Simulation summary

HSE06 gives Cu4TiMg in F-43m a bulk modulus of 113 GPa.
SevenNet-l3i5 (machine-learned potential) predicts that scheelite WCaO4 (uniaxial strain ε = +3% along [001]) has an energy relative to the unstrained cell of 3.043 meV/atom and a uniaxial stress, positive in tension of 2.306 GPa.
HSE06 gives FeCaS2O8 in C2/m a lowest optical phonon at the zone centre (negative if imaginary) of 49.89 cm⁻¹.
PBEsol predicts that Al2In3P2Sb3 in R3m (cell parameters taken from In3Al2As2Sb3) has a lowest optical phonon at the zone centre (negative if imaginary) of 27.43 cm⁻¹.
r2SCAN predicts that InMg2Sr in F-43m has a formation energy of -0.22 eV per atom.
PBEsol predicts that Sn2PbHgS3Se in Pm has a formation energy of -0.37 eV per atom.
r2SCAN gives Al8Au3Ni in Pm-3m a lowest optical phonon at the zone centre (negative if imaginary) of 97.47 cm⁻¹.
r2SCAN gives Al3P2As in P3m1 (+1.5% strain along the [1-100] axis, no transverse cell relaxation) a mean distance to the nearest neighbour of 2.389 Å, a shortest distance from Al to its first shell of neighbours of 2.375 Å and a longest distance from Al to its first shell of neighbours of 2.460 Å.
SevenNet-0 (machine-learned potential) predicts that Sn5Ge3Si2 in R3m has a shear modulus (Hill average) of 12.85 GPa, a Young's modulus (Hill average) of 35.27 GPa, an elastic constant C11 of 58.92 GPa, an elastic constant C12 of 35.98 GPa, an elastic constant C13 of 38.60 GPa and an elastic constant C33 of 74.72 GPa.
HSE06 gives NbScSr2O6 in R-3 (remark: without LO-TO splitting) a highest zone-center phonon of 836 cm⁻¹.
TASK gives Sr2YAgSe4 in P2/m a hole mass (harmonic mean over directions) of 0.599 m_e.
r2SCAN+SOC gives Ga2S2Te in Cc a volume of 26.1 Å³ per atom.
PBEsol gives CeSH in P63/mmc a magnetic moment of 0.32 μB per atom.
rVV10 predicts that Cd3Mg2S2Se3 in R3m (remark: doubtful: it includes the strain energy of another functional's geometry) has a formation energy of -0.92 eV per atom.
HSE06 predicts that Zn3CdSe3Te in R3m has a lattice constant a of 8.388 Å, a lattice constant c of 10.23 Å, a density of 5.377 g/cm³ and a mean distance to the nearest neighbour of 2.531 Å.
Experimentally, unstrained TaLi3O4 (alloy, Fm-3m) has a band gap of 4.65 eV. PBEsol gives TaLi3O4 in I-42m (cell parameters taken from Li3VO4) a calculated band gap of 5.52 eV.